Computed values

## NbTiMoN3 (Amm2), +1.6% biaxial strain parallel to (001)
r2SCAN results
longest distance from Nb to its first shell of neighbours: 2.223 Å
strain normal to the (001) plane: -0.741 %

## LiAgC12 (P6/mmm)
MACE-MPA-0 (machine-learned potential) results
remark: doubtful: it relaxed to a cell whose proportions differ from the given one's by over 8%
energy of formation: 0.02 eV per atom

## HfTiO4 (Pc), -1% biaxial strain parallel to (010)
PBEsol results
volume: 10.4 Å³ per atom

## CdZn6Se3Te4 (R3m), +1% biaxial strain in the (0001) plane
r2SCAN results
strain normal to the (0001) plane: -0.603 %

## W2MoReS8 (P-6m2)
PET-OMat-S (machine-learned potential) results
remark: doubtful: it includes the strain energy of another functional's geometry
energy of formation: -0.68 eV per atom

## InGaSe2 (P-3m1), +2.4% biaxial strain in the (0001) plane, other dimensions held
HSEsol results
theoretical smallest direct gap: 0.711 eV

## B2NP (P-6m2)
LDA results
remark: without LO-TO splitting
top optical phonon: 1381 cm⁻¹

## GeCO4 (P2_1), using the SiCO4 cell parameters
PBE+D3 results
theoretical band gap: 3.43 eV

## TiSiN2O (Cc)
MACE-MPA-0+D3(BJ) (machine-learned potential) results
remark: doubtful: it relaxed to a cell whose proportions differ from the given one's by over 8%; without LO-TO splitting
top optical phonon: 929 cm⁻¹

## TaWCo6 (P-6m2), -1% uniaxial strain along [0001]
EAM (force field) results
volume: 12.1 Å³ per atom

## Cd2HgS2Se (P3m1), +0.8% biaxial strain in the (0001) plane
PBE+D3(BJ) results
lowest optical phonon at the zone centre (negative if imaginary): 20.17 cm⁻¹

## wurtzite BP (P63mc), +2% biaxial strain in the (0001) plane
PBE results
strain normal to the (0001) plane: -0.184 %

## WSe3 (P4/ncc)
revTPSS results
mean electron mass: 0.39 electron masses

## Zr4CrGa3 (I4/mcm)
PBE results
energy of formation: -0.42 eV per atom

## GaAlN2 (P4/mmm)
WC results
volume: 8.9 Å³ per atom

## Pd (Fm-3m)
r2SCAN results
lattice constant a: 3.911 Å
density: 11.81 g/cm³
mean distance to the nearest neighbour: 2.766 Å
shortest distance from Pd to its first shell of neighbours: 2.766 Å
longest distance from Pd to its first shell of neighbours: 2.766 Å
experimental value: a = 3.889 Å (powder, X-ray diffraction), density = 12 g/cm³ (near STP)

## Cu2NiAs2O7 (C2/c)
PBE+U results
energy of formation: -1.28 eV per atom

## Eu2AlTaO6 (Fm-3m)
PBE+U results
net moment: 1.40 μB per atom

## Nb3Co (Pm-3n)
PET-OMat-S (machine-learned potential) results
longitudinal speed of sound in a polycrystal: 5.865 km/s
transverse speed of sound in a polycrystal: 3.118 km/s
elastic Debye temperature: 407.5 K

## ScRuPd (Imma)
PBE results
density of states within about 0.2 eV of the Fermi level: 0.769 states/eV per atom

## Al2SeS, sheet
PBEsol results
remark: without LO-TO splitting
top optical phonon: 474 cm⁻¹

## Mg2CdPAs (P3m1), under biaxial strain of +2.4% in the (0001) plane, other dimensions fixed
PBE results
energy relative to the unstrained cell: 10.11 meV/atom
mean in-plane stress, positive in tension: 3.148 GPa

## cristobalite-type BPO4, +0.8% biaxial strain parallel to (001)
PBEsol results
volume: 10.8 Å³ per atom
experimental value: unstrained BPO4 (I-4): volume = 10.38 Å³/atom (diffraction)

## WMoS2Se2 (Cm), -1% biaxial strain in the (100) plane
PET-MAD-S 1.6+D3(BJ) (machine-learned potential) results
volume: 19.0 Å³ per atom

## cubic perovskite GeTiO3
revPBE results
remark: doubtful: it includes the strain energy of another functional's geometry
energy of formation: -1.80 eV per atom

## Sc2InAl2N5 (R-3m), +4.5% biaxial strain parallel to (0001)
PBEsol results
mean electron mass: 0.44 electron masses

## rhombohedral KIO3, relaxed from R3
HSE06@PBE results
theoretical smallest direct gap: 3.494 eV
experimental value: KIO3 (P1): optical gap = 4.02 eV (single crystal, 298 K, optical absorption edge)

## In2NP (R-3m)
PBEsol results
density of states within about 0.2 eV of the Fermi level: 0.282 states/eV per atom
mean Fermi velocity: 7.010 10⁵ m/s

## Sb2B3N5 (R3m), at 10 gigapascals
PBE results
density of states within about 0.2 eV of the Fermi level: 0.235 states/eV per atom

## Ge3Si5 (P3m1)
GFN1-xTB (tight binding) results
volume: 22.9 Å³ per atom

## PbOsPAs (P3m1)
r2SCAN results
volume: 24.8 Å³ per atom

## LiNbCl6 (R-3)
PW91 results
theoretical band gap: 2.23 eV